Simulation summary

## lanthanum disilicide (LaSi₂) (P4₂/mmc), (111) slab
r2SCAN meta-GGA results
γ_surf: 0.79 J/m^2

## 2H-barium manganese trioxide (P6₃/mmc)
r²SCAN+U results
mean atomic volume: 13.7 Å3/atom
observed: volume = 13.54 Å³/atom (diffraction)

## HgSn11Se22 (P-1)
r²SCAN+rVV10 results
formation energy: -0.41 eV per atom

## LiCaLaWO6 (P21), (011) surface
r2SCAN meta-GGA results
γ_surf: 0.83 J/m^2